Q: What does PET-OMat-S (machine-learned potential) give for BaSrCd4Sb4 (P2/m) (remark: without LO-TO splitting)?
A: The highest Γ-point phonon frequency is 128 cm-1.

As measured, GaSb (F-43m) has a highest zone-centre phonon of 226 cm⁻¹ (by Raman scattering, on a bulk sample).
Q: What does PBE give for GaSb (remark: without LO-TO splitting)?
A: The highest Γ-point phonon frequency is 210 cm-1.

Experiment gives unstrained ZrTiO4 (alloy, Pbcn) a highest zone-centre phonon of 799 cm⁻¹ (Raman spectroscopy).
Task: estimate the rigid-ion Morse (force field) result for ZrTiO$_{4}$ (I$\bar{4}$m2) (ε$_{biax}$ = -3% in the (001) plane) (remark: without LO-TO splitting).
Answer: highest Γ-point phonon frequency 1051 cm-1

Task: estimate the PBE+D3(BJ) result for WHfSe$_{2}$Te$_{2}$ (P$\bar{6}$m2) (remark: without LO-TO splitting).
Answer: highest Γ-point phonon frequency 295 cm-1

Q: What does PBEsol give for K5CuSb2 (R-3m) (+2.4% biaxial strain in the (0001) plane) (remark: without LO-TO splitting)?
A: The highest Γ-point phonon frequency is 245 cm-1.

Q: What does PBE give for VSi (Cmmm) (remark: without LO-TO splitting)?
A: The highest Γ-point phonon frequency is 418 cm-1.

When LuF3 (Pnma) is measured, the highest zone-centre phonon is 528 cm⁻¹ (295 K, polarized Raman).
Task: estimate the PBE+D3 result for LuF$_{3}$ (P$\bar{3}$m1) (remark: without LO-TO splitting).
Answer: highest Γ-point phonon frequency 432 cm-1

Q: What does optB88-vdW give for InGaAlSb3 (P3m1) (remark: without LO-TO splitting)?
A: The highest Γ-point phonon frequency is 300 cm-1.